{"compound": "SZn", "space_group": "R3m", "system": "(11-20) facet, 5.8 Å thick", "method": "PBEsol+D3(BJ)", "E_vac − E_VBM [eV]": 6.1, "expt.": "SZn (phase not stated): ionisation energy 7.5 eV"}
{"compound": "AlSb", "system": "(110) facet, 8.8 Å thick", "method": "HSE06@PBE", "E_vac − E_VBM [eV]": 5.2, "expt.": "ionisation energy 5.22 eV ((110) face)"}